Calculated properties

When MnSnH3 (Cmcm, no. 63) is calculated with LDA (remark: doubtful: it relaxed to a cell whose proportions differ from the given one's by over 8%), the ΔEf is 0.1 eV atom⁻¹.

We ran MACE-MPA-0 (machine-learned potential) on GaBNSb (P-6m2, no. 187) (remark: doubtful: it includes the strain energy of another functional's geometry) and found that its ΔEf is 0.6 eV atom⁻¹.

We ran rev-vdW-DF2 on ordered NbW0.5Mo0.5Se4 (Pmm2, no. 25) and found that its ΔEf is -0.7 eV atom⁻¹.

When Na2SnO2 (P212121) is calculated with PBEsol, the ΔEf is -1.4 eV atom⁻¹.

We ran PBE on La2Y2Lu2O9 (P3m1, no. 156) and found that its ΔEf is -3.4 eV atom⁻¹.

When Ta4O5S5 (P-1, no. 2) is calculated with SevenNet-0 (machine-learned potential), the ΔEf is -1.7 eV atom⁻¹.

We ran PBE on ZrTa3Ge4 (Pmm2, no. 25) and found that its ΔEf is -0.2 eV atom⁻¹.

When PtCu3 (Pm-3m) is calculated with r2SCAN (remark: doubtful: it includes the strain energy of another functional's geometry), the ΔEf is -0.2 eV atom⁻¹. In experiments on it, the formation enthalpy is -43.2 kJ/mol.

When Ga5AlN6 (Cm, no. 8) is calculated with LDA (remark: doubtful: it includes the strain energy of another functional's geometry), the ΔEf is -0.9 eV atom⁻¹.

We ran PET-OMat-S (machine-learned potential) on FeNbS4 (P-6m2) (remark: doubtful: it includes the strain energy of another functional's geometry) and found that its ΔEf is -0.6 eV atom⁻¹.

We ran PET-OMat-S (machine-learned potential) on ordered Pt3Li3ZnSn0.5Ge0.5 (Fmm2, no. 42) and found that its ΔEf is -0.5 eV atom⁻¹.

We ran SevenNet-l3i5 (machine-learned potential) on ordered PbHf0.5Ti0.5O3 (Amm2, no. 38) and found that its ΔEf is -2.4 eV atom⁻¹.

When HfCr2N3 (I4/mmm, no. 139) is calculated with r2SCAN (remark: doubtful: it includes the strain energy of another functional's geometry), the ΔEf is -1.2 eV atom⁻¹.

We ran r2SCAN+D3(BJ) on ordered GaP0.5As0.5 (Ima2, no. 46) (remark: doubtful: it includes the strain energy of another functional's geometry) and found that its ΔEf is -0.5 eV atom⁻¹.

We ran PET-OMAD-S (machine-learned potential) on ZrMoPBr (Pmm2, no. 25) (remark: doubtful: it includes the strain energy of another functional's geometry) and found that its ΔEf is -0.6 eV atom⁻¹.

We ran PBEsol on Zr6TiTe2 (P-62m, no. 189) and found that its ΔEf is -0.5 eV atom⁻¹.